| formula | space group | system | lab value | method | remark | result |
|---|---|---|---|---|---|---|
| Sr2Sn3O8 | C2/m | - | - | DFT-LDA | - | calculated largest eigenvalue gap in the neighborhood of the Fermi level 2.378 eV; calculated ε(lowest unoccupied) − ε(highest occupied) 2.378 eV |
| Si2C3 | Cm | Ge_C (site 6 of 6), 1 out of 30 | - | GGA-PBEsol | doubtful: the cell isn't fully relaxed | calculated largest eigenvalue gap in the neighborhood of the Fermi level 0.484 eV; calculated ε(lowest unoccupied) − ε(highest occupied) 0.484 eV |
| TlGaO2 | Ima2 | neutral Ar_i, 32-site supercell | - | DD-RSH-CAM+SOC | - | calculated largest eigenvalue gap in the neighborhood of the Fermi level 2.952 eV; calculated ε(lowest unoccupied) − ε(highest occupied) 2.952 eV |
| As2SSe2 | C2/m | Si_As (6-fold site), 1 out of 12 | undoped As2SSe2 (amorphous): optical gap = 1.62 eV (298 K, glass; edge at 15% transmission, 0.178 cm thick (absorption about 8 cm-1), optical transmission) | HSE06+D3(BJ) | - | calculated largest eigenvalue gap in the neighborhood of the Fermi level 0.936 eV; calculated ε(lowest unoccupied) − ε(highest occupied) 0.000 eV |
| Pb3SnSe3Te | P4mm | neutral V_Pb (site 2 of 3), 32-site supercell | - | rVV10 | - | calculated largest eigenvalue gap in the neighborhood of the Fermi level 0.231 eV; calculated ε(lowest unoccupied) − ε(highest occupied) 0.000 eV |
| Al7P3As3Sb | Imm2 | neutral V_Al (site 3 of 7), 28-site supercell | - | r2SCAN+rVV10 | - | calculated largest eigenvalue gap in the neighborhood of the Fermi level 0.781 eV; calculated ε(lowest unoccupied) − ε(highest occupied) 0.000 eV |
| β-indium(II) selenide | P63/mmc | - | band gap = 1.27 eV (300 K, optical absorption) | RS-DDH | - | calculated largest eigenvalue gap in the neighborhood of the Fermi level 1.319 eV; calculated ε(lowest unoccupied) − ε(highest occupied) 1.319 eV |
| wolframite-type gallium orthoniobate | - | Ta_Nb, 1 out of 8 | - | HISS | doubtful: the cell isn't fully relaxed | calculated largest eigenvalue gap in the neighborhood of the Fermi level 5.686 eV; calculated ε(lowest unoccupied) − ε(highest occupied) 5.686 eV |
| Sr2ScBiO6 | P21/c | - | - | GGA-PBEsol | - | calculated largest eigenvalue gap in the neighborhood of the Fermi level 2.134 eV; calculated ε(lowest unoccupied) − ε(highest occupied) 2.134 eV |
| TaVO5 | Pmc21 | neutral Cu_i, 28-site supercell | - | r2SCANh | - | calculated largest eigenvalue gap in the neighborhood of the Fermi level 0.746 eV; calculated ε(lowest unoccupied) − ε(highest occupied) 0.244 eV; total magnetization of the cell 1 μB; largest on-site spin moment 0.692 μB |
| ScAlN2 | Pm | neutral V_Al (site 1 of 4), 32-site supercell | - | DD-r2SCANH | doubtful | calculated largest eigenvalue gap in the neighborhood of the Fermi level 2.045 eV; calculated ε(lowest unoccupied) − ε(highest occupied) 2.045 eV; total magnetization of the cell 1 μB; largest on-site spin moment 0.663 μB |
| Sc5Ga2N7 | C2/m | neutral Ga vacancy, 42-atom cell | - | HSE06 hybrid DFT | - | calculated largest eigenvalue gap in the neighborhood of the Fermi level 1.989 eV; calculated ε(lowest unoccupied) − ε(highest occupied) 0.000 eV |